CdMoTeO6 (P-421m): calculated and measured properties

Volume
- calculated, LDA: 13.16 Å³/atom
- calculated, r²SCAN+D4: 14 Å³/atom
- calculated, r²SCAN+D3(BJ): 13.88 Å³/atom
- calculated, r²SCAN: 14.17 Å³/atom
- calculated, r²SCAN+U+rVV10: 13.83 Å³/atom
- calculated, PET-OMAD-S+D3(BJ) (machine-learned potential): 13.47 Å³/atom
- calculated, PBE: 15.03 Å³/atom
- calculated, PBEsol: 13.86 Å³/atom
- calculated, PET-OMat-S+D3(BJ) (machine-learned potential): 14.22 Å³/atom
- calculated, vdW-DF2: 15.43 Å³/atom
- calculated, MS2: 14.08 Å³/atom
- calculated, PBE+D3(BJ): 14.15 Å³/atom
- calculated, r²SCAN+rVV10: 13.83 Å³/atom
- calculated, HSE06: 14.44 Å³/atom
- lab: 14.07 Å³/atom (293 K, diffraction)
- lab: 14.05 Å³/atom (diffraction)

Lattice constant a
- calculated, BEEF-vdW: 5.368 Å
- calculated, PBE: 5.342 Å
- calculated, r²SCANh: 5.27 Å
- calculated, LDA: 5.201 Å
- calculated, optB86b-vdW: 5.293 Å
- calculated, r²SCAN0: 5.248 Å
- calculated, vdW-DF-cx: 5.276 Å
- calculated, PBE0: 5.279 Å
- calculated, r²SCAN+rVV10: 5.261 Å
- calculated, HSE06: 5.272 Å
- calculated, r²SCAN: 5.284 Å
- calculated, LAK: 5.324 Å
- calculated, PBEsol: 5.265 Å
- calculated, HSEsol: 5.226 Å
- lab: 5.284 Å (powder X-ray diffraction)
- lab: 5.286 Å (293 K, diffraction)

Band gap
- calculated, PBE0: 5.07 eV
- calculated, LDA: 2.93 eV
- calculated, r²SCAN+rVV10: 3.46 eV
- calculated, G0W0 with spin-orbit coupling: 4.96 eV
- calculated, PBEsol: 2.85 eV
- calculated, LAK, on the r²SCAN+rVV10 structure: 3.49 eV
- calculated, HSE06: 4.37 eV
- calculated, mBJ, on the r²SCAN+rVV10 structure: 3.63 eV
- calculated, r²SCAN0: 5.44 eV
- calculated, vdW-DF-cx: 2.99 eV
- calculated, PBE+U: 3.24 eV
- calculated, r²SCAN+D3(BJ): 3.45 eV
- calculated, G0W0@PBE, on the r²SCAN+rVV10 structure: 4.87 eV
- calculated, r²SCAN: 3.53 eV
- lab: 3.59 eV (tetragonal)